Computed values

compound; symmetry; system; observed; method; remark; result
KInC2O6; #148; -; -; GGA-PBEsol; -; calculated lowest direct bandgap 4.118 eV
TlKF2; #166; -; -; DFT-LDA; -; calculated lowest direct bandgap 3.243 eV
Al6As5Sb; #115; at 3 GPa; -; r2SCANh; -; calculated lowest direct bandgap 1.819 eV
Pb2CdSSe2; Imm2; -; -; r2SCAN+SOC; -; calculated lowest direct bandgap 0.893 eV
SrGaAlTeSe3; #39; on the lattice of SrInAlTeSe3; -; HISS; -; calculated lowest direct bandgap 2.575 eV
HfTeSe; C2/m; -; -; r2SCAN+rVV10; doubtful: the gap is so narrow that the bands may be crossed or inverted; calculated lowest direct bandgap 0.322 eV
MgGeP2; #115; -1.5% uniaxial strain along [100], other dimensions held; unstrained MgGeP2 (sphalerite, F-43m): band gap 2.0 eV; HSE; -; "calculated lowest direct bandgap 1.086 eV; strain energy 2.276 meV atom⁻¹; uniaxial stress (tension positive) -2.169 GPa"
LiAlI4; #82; -; -; DD-r2SCANH; -; calculated lowest direct bandgap 6.079 eV
BaPdO3; #182; -; -; DD-PBE0; -; calculated lowest direct bandgap 3.799 eV
Zn3GaAlO6; R3m; -; -; HISS; -; "calculated lowest direct bandgap 4.216 eV; hole effective mass m_h* harmonically averaged over directions 1.257 m₀"
KTlO2; R-3m; -; -; B3LYP; -; calculated lowest direct bandgap 2.389 eV
Cs3F2Cl; #164; -; -; DFT-LDA; -; calculated lowest direct bandgap 4.499 eV
WSe2; #160; on the lattice of WS2; unstrained WSe2 (P63/mmc): smallest direct gap 1.69 eV (0 K, reflectance of the A exciton); HSE; -; calculated lowest direct bandgap 2.204 eV
Cu2GeO2; #15; -; -; GGA-PBEsol; -; calculated lowest direct bandgap 1.319 eV
Cu3TaS2Te2; #35; -; -; DSH; -; calculated lowest direct bandgap 2.737 eV
PbSe2; Pa-3; -1.2% biaxial strain in the (111) plane; -; TASK; -; calculated lowest direct bandgap 1.248 eV